{"formula": "Pb2CGe", "sg": "R3m", "case": "(11-20) surface, 4.9 Å film", "xc": "PBEsol", "remark": "doubtful", "density of states within about 0.2 eV of the Fermi level [states/eV per atom]": 0.389}
{"formula": "α-quartz germanium(IV) oxide", "case": "(0001) surface, film thickness 9.5 Å", "xc": "HSE06@PBE", "ionization energy [eV]": 9.6}
{"formula": "GeNiPd", "sg": "P4/nmm, tetragonal", "case": "(100) surface, film thickness 9.1 Å", "xc": "RPBE", "remark": "doubtful: it includes the strain energy of another functional's geometry", "surface energy [J/m²]": 1.4}
{"formula": "SSeW", "sg": "R3m, rhombohedral", "case": "isolated sheet, 4 layers thick", "xc": "LDA", "remark": "doubtful", "electron affinity [eV]": 5.8}
{"formula": "ordered Ga0.875Al0.125As", "sg": "Pm, monoclinic", "case": "neutral arsenic-site vacancy (site 5 of 6), 32 atoms per supercell, pure elements as reference", "xc": "r²SCAN", "formation energy [eV]": 3.7}
{"formula": "C40 CrSi2", "sg": "P6222", "xc": "PBEsol", "volume [Å³ per atom]": 12, "measured": "volume = 12.02 Å³/atom (diffraction)"}
{"formula": "ordered CdS0.5Se0.5", "sg": "P3m1, trigonal", "case": "neutral cadmium-site vacancy (site 2 of 6), 36 atoms per supercell, pure elements as reference", "xc": "PBEsol", "formation energy [eV]": 3.7}
{"formula": "ordered In0.5Ga0.5Se", "sg": "Pm, monoclinic", "xc": "PBE+D3(BJ)", "volume [Å³ per atom]": 27}
{"formula": "ordered Sn0.0625Ge0.0625Si0.875", "sg": "Amm2, orthorhombic", "xc": "GFN1-xTB (tight binding)", "calculated band gap [eV]": 0.2}
{"formula": "titanium diantimonide", "sg": "I4/mcm, tetragonal", "case": "neutral titanium-site vacancy, 24-site supercell", "xc": "LDA", "density of states within about 0.4 eV of the Fermi level [states/eV per atom]": 0.526}
{"formula": "ordered Ge0.25Si0.75", "sg": "C2/m, monoclinic", "case": "neutral silicon-site vacancy (next to 2 Ge and 2 Si), 32-site supercell", "xc": "PBEsol", "mean outward shift of the defect site's first shell of neighbours [Å]": -0.330, "largest shift of a host atom [Å]": 0.376}
{"formula": "ordered In0.5Ga0.5P0.5Sb0.5", "sg": "R3m, rhombohedral", "xc": "MACE-MPA-0 (machine-learned potential)", "volume [Å³ per atom]": 29}
{"formula": "ordered Hf0.5Zr0.5O2", "sg": "Pmmn, orthorhombic", "case": "(100) surface, film thickness 5.4 Å", "xc": "PBEsol", "electron affinity [eV]": 2.2}
{"formula": "CHf2N7Ti6", "sg": "I4/mmm, tetragonal", "xc": "PBEsol", "lattice constant a [Å]": 6.093, "lattice constant c [Å]": 8.622}
{"formula": "chromium(III) tantalate", "sg": "I41md, tetragonal", "case": "(110) surface, film thickness 7.0 Å", "xc": "PBEsol", "largest spin moment on one atom [μB]": 2.271}
{"formula": "GaIn2Sb3", "sg": "P3m1, trigonal", "xc": "PET-OMAD-S (machine-learned potential)", "shear modulus (Hill average) [GPa]": 22.35, "Young's modulus (Hill average) [GPa]": 57.35, "elastic constant C11 [GPa]": 77.64, "elastic constant C12 [GPa]": 28.42, "elastic constant C13 [GPa]": 25.18, "elastic constant C33 [GPa]": 83.38}